First-principles data

We ran DFT-r2SCAN on orthorhombic CaIrOS$_2$ in Cmcm (at 7.5 GPa) and found that its average volume per atom is 15.2 Å³/atom.
We ran DFT (LDA) on orthorhombic Mo$_3$NbTaTi in Cmm2 and found that its average volume per atom is 15.7 Å³/atom.
When trigonal Fe$_5$Pt in P$\bar{3}$m1 is calculated with MACE-MPA-0 (machine-learned potential), the average volume per atom is 12.8 Å³/atom.
We ran DFT-PBE on monoclinic O$_4$SiZr in P2/c (at 6 GPa) and found that its average volume per atom is 11.1 Å³/atom. When O4SiZr (I41/amd) at ambient pressure is measured, the volume is 10.94 Å³/atom (diffraction).
When CsCl-type LaHg in Pm-3m is calculated with DFT-PBE, the average volume per atom is 30.1 Å³/atom. As measured, it has a volume of 28.25 Å³/atom (diffraction).
When hexagonal C$_2$ScZn$_3$ in P6/mmm is calculated with DFT-PBE, the average volume per atom is 12.5 Å³/atom.
We ran DFT-PBE on cubic AgCu$_2$Sn in Fm$\bar{3}$m (+1.5% (111) biaxial strain) and found that its average volume per atom is 16.6 Å³/atom.
We ran MACE-MPA-0 (machine-learned potential) on cubic GeOsV$_6$ in Pm$\bar{3}$ and found that its average volume per atom is 13.4 Å³/atom.
We ran DFT-PBEsol on fluorite PrO2 in Fm-3m (at 8 GPa) and found that its average volume per atom is 12.3 Å³/atom. Experimentally, PrO2 (Fm-3m) at ambient pressure has a volume of 13.08 Å³/atom (diffraction).
When Pb2ZrTiO6 in P4/mmm is calculated with DFT-PBEsol, the average volume per atom is 13.1 Å³/atom.
When Cs2AgBiCl6 in P4/mmm (at 6 GPa) is calculated with PET-OMat-S (machine-learned potential), the average volume per atom is 28.3 Å³/atom. In experiments on Cs2AgBiCl6 (Fm-3m) at ambient pressure, the volume is 31.43 Å³/atom (293 K, diffraction).
When cubic Si$_2$W in Fm$\bar{3}$m is calculated with DFT-PBEsol, the average volume per atom is 16.6 Å³/atom. In the lab, Si2W (I4/mmm) shows a volume of 13.48 Å³/atom (diffraction).